Computed values

Compound & Space group & System & Method & Result & experiment \\
\hline
cobalt aluminide (CoAl) & P4/mmm & lattice fixed to that of TaAl & DFT (PBE) & density of states N(E) averaged over approximately E_F ± 0.2 eV 1.831 states/eV per atom; Fermi-surface average of v_F 2.092 10⁵ m/s; degree of spin polarisation around E_F -69.60 %; max. atomic spin moment m_s 1.329 μ_B; Drude plasma energy ħω_p averaged over directions 5.081 eV; ħω_p,ab 4.754 eV & - \\
Co₆WTi & P-6m2 & - & BLYP & density of states N(E) averaged over approximately E_F ± 0.2 eV 0.921 states/eV per atom & - \\
AlCuAg₂ & P3m1 & - & EAM (force field) & shear modulus (VRH average) 31.67 GPa; Hill Young's modulus E_H 86.42 GPa; elastic tensor component C11 164.2 GPa; elastic tensor component C12 97.02 GPa; elastic tensor component C13 71.62 GPa; elastic tensor component C33 152.3 GPa & - \\
zinc-blende CdSe & F-43m & - & DFT (PBEsol) & formation energy -0.6 eV atom⁻¹ & CdSe (P63mc): formation enthalpy -144.4 kJ/mol (298 K, third-law analysis of optical vapour pressures and published emf data) \\